With r2SCAN+rVV10, we obtain for VOF [Cm] a largest atomic moment of 1.55 μB, a magnetisation of 0.72 T, a size of the spin polarisation at Fermi level of 100 % and a lead of parallel spins over the best other order of 97 meV per magnetic atom.
Calculations on TaKTeO6 [Imma, No. 74] with r2SCANh yield a calculated least direct gap of 4.56 eV, a calculated band gap with spin-orbit coupling of 4.11 eV, a density of 5.50 g/cm³ and an energy above competing phases of -69 meV/atom.
As measured, AgCl (Fm-3m) has an electronic permittivity of 4. With r2SCAN, we obtain for rocksalt AgCl an electronic permittivity by r2SCAN of 4.52.
Calculations on RbKSn2I6 [R3] with r2SCAN+rVV10 yield a magnetic moment of 0.00 μB per atom.
Calculations on W3B16 [P3m1, No. 156] with PBE yield a calculated band gap of 0.00 eV.
With r2SCAN, we obtain for AlPb2Br7 [P1, No. 1] a magnetic moment of 0.00 μB per atom.
In the lab, Li4Sr3Ge2N6 (C2/m) shows a volume of 12.94 Å³/atom (diffraction). Calculations on Li4Sr3Ge2N6 [C2/m] with r2SCAN+rVV10 yield a volume of 13.0 Å³ per atom.
Calculations on CoZrHfAs [P2_1/m, No. 11] with r2SCAN yield a volume of 17.3 Å³ per atom.
Calculations on K2Pd3S4 [Fddd] with r2SCAN+rVV10 yield a volume of 22.7 Å³ per atom.
Calculations on CsNa2BP2 [I4/mmm] with r2SCAN+rVV10 yield a density of 2.61 g/cm³, an energy above competing phases of -11 meV/atom and a cohesive energy of 3.27 eV/atom.
With r2SCAN, we obtain for Ta2Ba2Ra2O9 [P6_3/mmc, No. 194] a magnetic moment of 0.00 μB per atom.
Calculations on Cu3LuS3 [R-3, No. 148] with r2SCAN yield a volume of 17.0 Å³ per atom.